cubic ZnCo2Ga (space group Fm-3m, no. 225) by N12 (remark: without LO-TO splitting) → highest Γ-point phonon frequency 258 cm^-1
cubic LiScNiGe (space group F-43m, no. 216), lattice fixed to that of LiScNiSi by WC → calculated min. direct gap 1.132 eV
orthorhombic GaAl2B2Sb5 (space group Imm2, no. 44) by r2SCAN (remark: doubtful: the gap is so narrow that the bands may be inverted) → CBM effective mass 0.26 m_0
LaMgAuAg (space group R3m) by r2SCAN → 300 K lattice-scattering resistivity in the basal plane 18.07 μΩ·cm, phonon-limited resistivity along the c axis at 300 K 41.74 μΩ·cm, electron-phonon coupling parameter 0.467, conduction-electron mean free path at 300 K 5.857 nm
Al3BN2As2 (space group P3m1) by HSE06 → bulk modulus 131 GPa
tetragonal RbMgH2F (space group P4/mmm, no. 123), uniaxial strain ∥ [110]: +2.25% by PBEsol (remark: without LO-TO splitting) → highest Γ-point phonon frequency 1054 cm^-1
orthorhombic AlSc2In2N5 (space group Imm2, no. 44) by HSE06 → calculated min. direct gap 2.740 eV
LaNi3Cu2 (space group P6/mmm), -1.2% biaxial strain in the (0001) plane by optB88-vdW → cell volume per atom 14.8 A^3/atom
tetragonal ScZr3 (space group P4/mmm, no. 123) by PBEsol (remark: doubtful) → 300 K lattice-scattering resistivity in the basal plane 81.93 μΩ·cm, phonon-limited resistivity along the c axis at 300 K 96.88 μΩ·cm, electron-phonon coupling parameter 1.528, conduction-electron mean free path at 300 K 1.318 nm
monoclinic Pt3Se4TeS (space group Cm, no. 8) by optB88-vdW → formation energy -0.39 eV per atom
tetragonal AuIn2SbTe2 (space group I-4m2, no. 119) by LAK → formation energy -0.35 eV per atom
tetragonal Fe2Co2PtNi (space group P4/mmm, no. 123) by HSE06 → total magnetic moment per atom 1.95 μB/atom
marcasite-type ruthenium dinitride, uniaxial strain ∥ [001]: +4.5% by r2SCAN → lattice parameter along the a axis 4.003 Å, lattice parameter b 4.883 Å, length of lattice vector c 2.832 Å, calculated density 7.744 g/cm3, ⟨d_NN⟩ 1.572 Å, shortest N–neighbor distance in the first coordination shell 1.327 Å; vs experimental value: RuN2 (Pnnm): a = 4.073, b = 4.888, c = 2.707 Å (on the paper's own axes)
WPt5 (space group P-62m), at 1.5 GPa by r2SCAN+SOC → cell volume per atom 15.2 A^3/atom
LiAlSe2 (space group P-3m1) by AM05 → cell volume per atom 18.5 A^3/atom
monoclinic Cd2SnHgS2Te2 (space group Cm, no. 8) by r2SCAN → cell volume per atom 31.2 A^3/atom